DFT results

| formula | space group | case | measured | functional | remark | result |
|---|---|---|---|---|---|---|
| Au4Sc | No. 87 | - | - | AM05 | - | near-Fermi-level density of states (DOS, window half-width ≈ 0.4 eV) 0.270 states/eV per atom |
| Zn2Cd3SeTe4(100) | No. 119 | 6.6 Å slab | - | DFT (LDA) | - | electron affinity 4.18 eV |
| LaRbSe2 | No. 166 | - | a = 4.431, c = 23.71 Å (153 K, diffraction) | DFT-r2SCAN | - | lattice parameter a 4.466 Å; lattice constant c 23.83 Å |
| AlInZr2 | No. 123 | - | - | vdW-DF | doubtful: the average over energy may be far from the value at the Fermi level itself, and can even change the other way | near-Fermi-level density of states (DOS, window half-width ≈ 0.4 eV) 0.676 states/eV per atom |
| SnZr8 | No. 139 | - | - | MACE-MPA-0 (machine-learned potential) | without LO-TO splitting | ω_max(Γ) 140 1/cm |
| ScHfPt6 | P4/mmm | - | - | SOGGA | - | near-Fermi-level density of states (DOS, window half-width ≈ 0.4 eV) 0.453 states/eV per atom |
| TlNa2PO4 | No. 121 | - | - | MACE-MPA-0 (machine-learned potential) | - | B_0 48 GPa |
| Ni7Pt3(110) | No. 25 | 4.2 Å slab | - | DFT-PBEsol | - | electron work function 5.37 eV |
| Pd4V3 | No. 191 | neutral interstitial oxygen, cell size N_atoms = 28 | - | DFT-r2SCAN | - | displacement d_max of the most displaced host atom 0.484 Å |
| Fe2LuSi2(100) | No. 139 | 5.8 Å slab | - | DFT-PBEsol | - | near-Fermi-level density of states (DOS, window half-width ≈ 0.2 eV) 1.173 states/eV per atom; spin polarization near E_F -45.26 %; maximum site-projected spin moment 1.370 μB |
| Lu2S2Te(010) | No. 71 | 13.1 Å slab | - | r²SCAN+D3(BJ)-ATM+SOC | doubtful: it includes the strain energy of another functional's geometry | surface energy γ 0.58 J/m^2 |
| LuSeO3Cl(010) | No. 62 | 3.4 Å slab | - | DFT-PBEsol | - | ionization potential 7.18 eV |